In5Cl9 (indium chloride) [R-3c], at 1.5 GPa
functional: revTPSS
calculated E_gap: 2.60 eV

Pt3Pd3Si2 (platinum palladium silicide) [Pmmm]
functional: DFT-LDA
calculated E_gap: 0.00 eV

AsAu3Ca3PSb [P-6]
functional: SCAN
calculated E_gap: 0.00 eV

ordered Hf0.5Zr0.5O2 [P-4m2], +1% uniaxial strain along [100]
functional: DFT (PBE)
calculated E_gap: 4.21 eV

Al3As2Sb [P3m1], +1.5% uniaxial strain along [1-100], other dimensions held
functional: PBE0@PBE
calculated E_gap: 1.59 eV

B2NP [P-6m2]
functional: DFT (r2SCAN)
calculated E_gap: 0.54 eV

Y3AlN4 (yttrium aluminum nitride) [P3m1]
functional: HSEsol
calculated E_gap: 2.61 eV

LaGdV2O6 (lanthanum gadolinium vanadium oxide) [P4/mmm]
functional: hybrid DFT (HSE06)
remark: not the ground state
calculated E_gap: 0.00 eV

P2PbSi [R3m], +1.6% biaxial strain in the (0001) plane
functional: PBE+D3
calculated E_gap: 0.36 eV

ordered PbS0.5Se0.5 [P4mm]
functional: HSE06@PBE
calculated E_gap: 0.70 eV
experiment: PbS0.5Se0.5 (alloy, Fm-3m): band gap = 0.33 eV (300 K)

Ge2NbSi2Ti3 [Pm], +3% biaxial strain in the (001) plane
functional: DFT (PBE)
calculated E_gap: 0.00 eV

Al2GaN3 (aluminum gallium nitride) [I4/mmm]
functional: DFT (PBE)
calculated E_gap: 2.59 eV
experiment: Al2GaN3 (alloy, P63mc): band gap = 4.87 eV (film, optical transmittance and reflectance)